[HSE06@PBE] monoclinic GaAl5P5Sb in Cm, same cell size and shape as GaAl5P5As: theoretical minimum direct band gap = 1.480 eV
[MACE-MPA-0 (machine-learned potential)] tetragonal Ni2AlSb in P4mm: formation energy per atom = -0.18 eV atom⁻¹
[rigid-ion Morse (force field)] alpha-lithium aluminate, biaxially strained by +1% in the (0001) plane: atomic volume = 8.1 A^3/atom [observed: unstrained LiAlO2 (P41212): volume 10.43 Å³/atom (345 K, diffraction)]
[SCAN] CsKH6PbO6 in R3: theoretical VBM–CBM gap = 2.75 eV
[PBE] monoclinic Ge6SSe2Te3 in C2/m: formation energy per atom = -0.12 eV atom⁻¹
[PBEsol] Co4Cu3 in P3m1: atomic volume = 10.8 A^3/atom
[rigid-ion Morse (force field)] cubic perovskite barium titanate, -1.6% uniaxial deformation along [110]: atomic volume = 12.7 A^3/atom [observed: unstrained BaTiO3 (Pm-3m): volume 12.86 Å³/atom (diffraction)]
[non-SCC DFTB (tight binding)] high quartz (silica), (0001) in-plane biaxial strain of +1.5%, no out-of-plane cell relaxation (remark: without LO-TO splitting): top zone-centre optical mode = 1175 cm-1 [observed: unstrained SiO2 (P42/mnm): highest zone-centre phonon 966.2 cm⁻¹ (Raman)]
[HSE06@PBE] tetragonal LiInF2 in P4/mmm: theoretical VBM–CBM gap = 1.44 eV
[PBEsol] boron antimonide, nanosheet: in-plane ⟨Y2D⟩ = 89.84 N/m
[WC] GaS, sheet, +1.2% biaxial strain in its plane (remark: without LO-TO splitting): top zone-centre optical mode = 357 cm-1
[r2SCAN] trigonal BaGaGeH in P3m1, (11-20) in-plane biaxial strain of +4.5%, no out-of-plane cell relaxation: strain energy = 27.38 meV/atom, average in-plane stress (tensile positive) = 4.246 GPa